CoNi2PdSi8 (space group Cm), at 1.5 GPa
functional: r2SCAN
unit-cell parameter a: 12.74 angstrom
lattice parameter b: 3.815 angstrom
lattice parameter c: 6.679 angstrom
volumetric mass density: 5.261 g cm⁻³
mean distance to the closest neighbouring atom: 2.310 angstrom
smallest first-neighbour distance of silicon: 2.284 angstrom

ordered Rb0.5Li0.5Te (space group P63/mmc), at 1.5 GPa
functional: PBEsol
unit-cell parameter a: 4.724 angstrom
lattice parameter c: 13.95 angstrom
volumetric mass density: 4.282 g cm⁻³
mean distance to the closest neighbouring atom: 2.995 angstrom
avg. NN distance at the Rb site (6 neighbors): 3.454 angstrom

CuIn2Ni3 (space group P-6m2), -1% biaxial strain in the (0001) plane
functional: PBEsol
unit-cell parameter a: 5.035 angstrom
lattice parameter c: 4.149 angstrom
volumetric mass density: 8.556 g cm⁻³
mean distance to the closest neighbouring atom: 2.476 angstrom
smallest first-neighbour distance of indium: 2.518 angstrom
longest In bond length in the first coordination shell: 2.565 angstrom

Mn3O7Zn (space group R-3), +1% biaxial strain in the (0001) plane
functional: PBEsol
unit-cell parameter a: 7.582 angstrom
lattice parameter c: 14.17 angstrom
volumetric mass density: 4.834 g cm⁻³
mean distance to the closest neighbouring atom: 1.881 angstrom
smallest first-neighbour distance of oxygen: 1.851 angstrom
longest O bond length in the first coordination shell: 1.970 angstrom
experimental value: unstrained Mn3O7Zn (R-3): a = 7.55, c = 14.22 Å (X-ray diffraction)

NbO4V (space group Cmmm), no spin
functional: PBEsol
unit-cell parameter a: 6.635 angstrom
lattice parameter b: 6.715 angstrom
lattice parameter c: 2.857 angstrom
volumetric mass density: 5.423 g cm⁻³
mean distance to the closest neighbouring atom: 1.944 angstrom

Zn2SSe (space group P3m1), +0.75% biaxial strain in the (0001) plane
functional: LDA
unit-cell parameter a: 3.868 angstrom
lattice parameter c: 6.287 angstrom
volumetric mass density: 4.929 g cm⁻³
mean distance to the closest neighbouring atom: 2.334 angstrom
smallest first-neighbour distance of sulfur: 2.301 angstrom
longest S bond length in the first coordination shell: 2.340 angstrom

SrSnHfZrO6 (space group R3m)
functional: PBE
unit-cell parameter a: 5.891 angstrom
lattice parameter c: 14.63 angstrom
volumetric mass density: 6.479 g cm⁻³
mean distance to the closest neighbouring atom: 2.129 angstrom
smallest first-neighbour distance of hafnium: 2.006 angstrom
longest Hf bond length in the first coordination shell: 2.197 angstrom

Mn3Sn (space group P63/mmc), no spin
functional: PBEsol
unit-cell parameter a: 5.385 angstrom
lattice parameter c: 4.104 angstrom
volumetric mass density: 9.138 g cm⁻³
mean distance to the closest neighbouring atom: 2.456 angstrom

PbS2Zn (space group P3m1)
functional: rVV10
unit-cell parameter a: 3.953 angstrom
lattice parameter c: 7.910 angstrom
volumetric mass density: 5.223 g cm⁻³
mean distance to the closest neighbouring atom: 2.489 angstrom

TiSn3S8 (space group Pm)
functional: PBE+D3(BJ)
unit-cell parameter a: 6.301 angstrom
lattice parameter b: 3.594 angstrom
lattice parameter c: 11.48 angstrom
volumetric mass density: 4.219 g cm⁻³
mean distance to the closest neighbouring atom: 2.519 angstrom
β angle of the conventional unit cell: 90.55 °

ordered Mg0.4Cd0.2Zn0.4O (space group R3m), +2% uniaxial strain along [11-20]
functional: PBE
unit-cell parameter a: 3.315 angstrom
lattice parameter c: 41.10 angstrom
volumetric mass density: 4.668 g cm⁻³
mean distance to the closest neighbouring atom: 2.009 angstrom
smallest first-neighbour distance of cadmium: 2.176 angstrom
longest Cd bond length in the first coordination shell: 2.237 angstrom

CdZn3STe3 (space group Pm), +2% biaxial strain in the (001) plane
functional: PBE
unit-cell parameter a: 10.49 angstrom
lattice parameter b: 4.402 angstrom
lattice parameter c: 10.12 angstrom
volumetric mass density: 5.149 g cm⁻³
mean distance to the closest neighbouring atom: 2.577 angstrom
smallest first-neighbour distance of tellurium: 2.665 angstrom

Se2TaTe2W (space group P-6m2), +0.75% biaxial strain in the (0001) plane
functional: PBE+D3(BJ)
unit-cell parameter a: 3.420 angstrom
lattice parameter c: 13.41 angstrom
volumetric mass density: 9.512 g cm⁻³
mean distance to the closest neighbouring atom: 2.671 angstrom
smallest first-neighbour distance of tellurium: 2.778 angstrom
longest Te bond length in the first coordination shell: 2.778 angstrom

Pb3S2Se3Sn2 (space group R-3m), +2% biaxial strain in the (10-10) plane
functional: PBE
unit-cell parameter a: 4.259 angstrom
lattice parameter c: 53.66 angstrom
volumetric mass density: 6.736 g cm⁻³
mean distance to the closest neighbouring atom: 3.014 angstrom
smallest first-neighbour distance of tin: 2.928 angstrom
longest Sn bond length in the first coordination shell: 3.057 angstrom

C2TaZr (space group Pmm2), -0.5% biaxial strain in the (010) plane
functional: PBE
unit-cell parameter a: 2.881 angstrom
lattice parameter b: 3.159 angstrom
lattice parameter c: 5.489 angstrom
volumetric mass density: 9.849 g cm⁻³
mean distance to the closest neighbouring atom: 2.275 angstrom
smallest first-neighbour distance of tantalum: 2.224 angstrom

C2GeSi2 (space group R3m), at 1.5 GPa
functional: rev-vdW-DF2
unit-cell parameter a: 2.899 angstrom
lattice parameter c: 52.34 angstrom
volumetric mass density: 3.996 g cm⁻³
mean distance to the closest neighbouring atom: 1.907 angstrom
smallest first-neighbour distance of silicon: 1.812 angstrom
longest Si bond length in the first coordination shell: 1.961 angstrom